Na5GeAs3 (P21/c): theory against experiment

### Volume
| source | value | notes |
|---|---|---|
| DFT-r2SCAN | 23.26 Å³/atom | calculated |
| experiment | 23.53 Å³/atom | diffraction |